rhombohedral Hg4MgS3Se2 (space group #160) | MACE-MPA-0 (machine-learned potential) | volume per atom 27.8 Å³/atom
trigonal Zn2Hg4S3Te3 (space group #156), under 4.5 GPa pressure | Stillinger-Weber (force field) | volume per atom 25.6 Å³/atom
6H-RuBaO3 (space group #194) | DFT (r2SCAN) | volume per atom 13.2 Å³/atom; vs experiment: RuBaO3 (R-3m): volume 13.78 Å³/atom (diffraction)
monoclinic Ni2RuCo (space group #6) | BEEF-vdW | net magnetization 0.53 μB per atom
Pb5HgSe3Te3 (space group P3m1) | revM11 | calculated min. direct gap 4.515 eV
zinc-blende AlN, under 12 GPa pressure | DFT-LDA | calculated band gap 3.29 eV; vs experiment: AlN (zincblende, F-43m) at ambient pressure: band gap 5.34 eV
GaAl5P4As2 (space group Cm) | DFT (PBEsol) (remark: doubtful) | conduction-band effective mass 0.23 mₑ
rhombohedral In2KCsF6 (space group #146), (10-10) biaxial strain, ε = +1.6% | DFT (r2SCAN) | lattice parameter c 15.79 Å | theoretical density 4.299 g/cm3 | mean distance to the closest neighbouring atom 2.290 Å | shortest F–neighbor distance in the first coordination shell 2.090 Å | distance from F to its farthest first-shell neighbor 2.107 Å | out-of-plane strain normal to (10-10) -1.924 %
orthorhombic HgAg2GeSeTe3 (space group #40) | PET-OMat-S (machine-learned potential) | formation enthalpy -0.13 eV atom⁻¹
rhombohedral AlHgAg2Sc4 (space group #166) | hybrid DFT (HSE06) | volume per atom 20.5 Å³/atom
rhombohedral GeRhF6 (space group #148) | SevenNet-l3i5 (machine-learned potential) | compression modulus 52 GPa
MnCo7 (space group Fm-3m), -1% biaxial strain in the (001) plane | DFT (PBEsol) | density of states within about 0.2 eV of the Fermi energy 1.456 states/eV per atom | near-E_F spin polarization -17.09 % | largest on-site spin moment 1.814 μ_B | MAE per atom (> 0 for easy axis) 0.005 meV per atom | E_MCA/V (easy axis positive) 0.073 MJ/m³ | orbital contribution to the magnetic moment of the most magnetic element 0.016 μ_B